Computed values

Calculations on hexagonal AlGaIn2O6 (space group P-6m2, no. 187) (at 3 GPa) with GW (G0W0@PBE) yield a calculated smallest direct gap of 3.541 eV.
Calculations on monoclinic ordered Si0.5Ge0.25Sn0.25 (space group Cm, no. 8) (+0.5% biaxial strain in the (001) plane) with DFT-PBEsol yield a lattice constant a of 21.28 Å, a lattice constant b of 4.070 Å, a lattice constant c of 6.683 Å, a density of 4.260 g/cm³, a mean distance to the nearest neighbour of 2.439 Å and a shortest distance from Ge to its first shell of neighbours of 2.382 Å.
Calculations on trigonal CdPb2I6 (space group P3m1, no. 156) with DFT (LDA) yield a volume of 37.0 Å³/atom.
With DFT-PBEsol, we obtain for fluorite-type CuAl2 (-1% biaxial strain in the (001) plane) (remark: doubtful) a mean in-plane stress, positive in tension of -1.966 GPa.
Calculations on hcp Ni (space group P63/mmc) with EAM (force field) yield a volume of 10.9 Å³/atom. As measured, Ni (Fm-3m) has a volume of 10.94 Å³/atom (diffraction).
With DFT-PBEsol, we obtain for orthorhombic FeCu2SiTe4 (space group Fmm2, no. 42) (+1.6% biaxial strain in the (001) plane) a net magnetic moment of 0.00 μB/atom.
With DFT-PBE, we obtain for cubic Na3SbO3 (space group I-43m, no. 217) a volume of 15.9 Å³/atom.
Calculations on orthorhombic NiPtSi2 (space group Pmn21, no. 31) (+2.4% uniaxial strain along [100], other dimensions held) with DFT-PBEsol yield a density of states within about 0.2 eV of the Fermi level of 0.270 states/eV per atom, an energy relative to the unstrained cell of 5.999 meV/atom and a uniaxial stress, positive in tension of 6.004 GPa.
With PET-OMAD-S (machine-learned potential), we obtain for Hf3NbAlSi3 (space group Pm) a formation energy of -0.74 eV/atom.
With DFT-PBE, we obtain for Nb2CN (space group P4/nmm) (+4.5% uniaxial strain along [001]) a density of states within about 0.2 eV of the Fermi level of 0.477 states/eV per atom, an energy relative to the unstrained cell of 31.38 meV/atom and a uniaxial stress, positive in tension of 16.67 GPa.
With LAK, we obtain for cubic GeC7 (space group P-43m, no. 215) a formation energy of 0.77 eV/atom.
Calculations on chalcopyrite cadmium silicon arsenide (space group I-42d, no. 122) (+1.5% biaxial strain in the (001) plane) with B3LYP yield a calculated band gap of 1.29 eV. In experiments on unstrained CdSiAs2 (chalcopyrite, I-42d), the band gap is 1.55 eV (298 K, direct).
Calculations on a 2D slab of tungsten disulfide (WS2) (+1.5% biaxial strain in its plane) with DFT (LDA) yield an energy relative to the unstrained cell of 7.017 meV/atom and a mean in-plane stress, positive in tension of 2.750 N/m.
With DFT-PBEsol, we obtain for monoclinic Hg3PbSe2Te2 (space group Cm, no. 8) a density of 7.656 g/cm³, a mean distance to the nearest neighbour of 2.711 Å, a lattice constant a of 16.71 Å, a lattice constant b of 4.489 Å, a lattice constant c of 7.592 Å and a β of the conventional cell of 111.5 °.
Calculations on monoclinic ordered InP0.5As0.5 (space group Cm, no. 8) (+1% uniaxial strain along [100]) with MACE-MPA-0 (machine-learned potential) yield a volume of 28.2 Å³/atom.
With DFT-PBEsol, we obtain for monoclinic PtNi2Co (space group P2/m, no. 10) a net magnetic moment of 0.88 μB/atom.
Calculations on tetragonal NbScMg2O6 (space group P4/mmm, no. 123) with DFT-PBEsol yield a formation energy of -2.49 eV/atom.
Calculations on hexagonal W3HfC2 (space group P63/mmc, no. 194) with WC yield a density of states within about 0.4 eV of the Fermi level of 0.724 states/eV per atom.
With DFT-HSE06, we obtain for wurtzite aluminum nitride (space group P63mc, no. 186) (on the lattice of GaN) a calculated band gap of 4.85 eV. When unstrained AlN (hexagonal, P63mc) is measured, the band gap is 6.28 eV (0 K).
Calculations on trigonal sulfur (S) (space group P3221, no. 154) (-0.75% biaxial strain in the (0001) plane) with PET-OMAD-S+D3(BJ) (machine-learned potential) yield a lowest optical phonon at the zone centre (negative if imaginary) of 37.79 cm⁻¹.
With DFT-PBEsol, we obtain for monoclinic AlInScN3 (space group Cm, no. 8) (-3.6% biaxial strain in the (001) plane, other dimensions held) an energy relative to the unstrained cell of 44.37 meV/atom and a mean in-plane stress, positive in tension of -15.84 GPa.
Calculations on epsilon-Cu3Sn (space group Pmmn) (+2.4% biaxial strain in the (001) plane) with DFT-PBEsol yield a volume of 14.1 Å³/atom. When unstrained Cu3Sn (Pmmn) is measured, the volume is 14.05 Å³/atom (diffraction).
Calculations on tetragonal Co3RhFe4 (space group P4/mmm, no. 123) (-3.6% biaxial strain in the (001) plane) with DFT-PBEsol yield a calculated band gap of 0.00 eV.
With DFT (LDA), we obtain for monoclinic Mn2Ge2Se3Te (space group Pm, no. 6) (-0.8% uniaxial strain along [100]) a net magnetic moment of 1.18 μB/atom.
With DFT-PBE, we obtain for B2 HgMn (+1.5% biaxial strain in the (111) plane) a volume of 18.5 Å³/atom. Experimentally, unstrained HgMn (Pm-3m) has a volume of 18.21 Å³/atom (diffraction).
Calculations on Na5AgF6 (space group P2/m) with DFT-r2SCAN yield a calculated band gap of 3.04 eV.
With DFT-PBE, we obtain for RbAuSe (space group Cmcm) a volume of 35.5 Å³/atom. As measured, it has a volume of 31.76 Å³/atom (diffraction).
With DFT-PBE, we obtain for tetragonal Ti2PbSrO6 (space group P4/mmm, no. 123) a density of 6.543 g/cm³, a mean distance to the nearest neighbour of 2.134 Å, a lattice constant a of 3.951 Å, a lattice constant c of 7.909 Å and a mean distance from the Ti site to its 6 nearest neighbours of 1.976 Å.
Calculations on SbGaSeTe2 (space group R3m) with DFT (LDA) yield a density of states within about 0.2 eV of the Fermi level of 0.196 states/eV per atom, an elastic constant C11 of 58.61 GPa, an elastic constant C12 of 52.57 GPa, an elastic constant C13 of 23.75 GPa, an elastic constant C33 of 42.88 GPa and an elastic constant C44 of -3.92 GPa.
With r2SCAN+rVV10, we obtain for hexagonal GaInSSe (space group P-6m2, no. 187) a hole mass (harmonic mean over directions) of 0.487 m_e.
Calculations on Hf2Au (space group I4/mmm) (-2.25% uniaxial strain along [100]) with DFT-PBEsol yield a calculated band gap of 0.00 eV.
With DFT-PBEsol, we obtain for GaAlAs2 (space group Cm) (-1% biaxial strain in the (001) plane) a hole mass (harmonic mean over directions) of 0.195 m_e, an energy relative to the unstrained cell of 1.917 meV/atom and a mean in-plane stress, positive in tension of -1.332 GPa.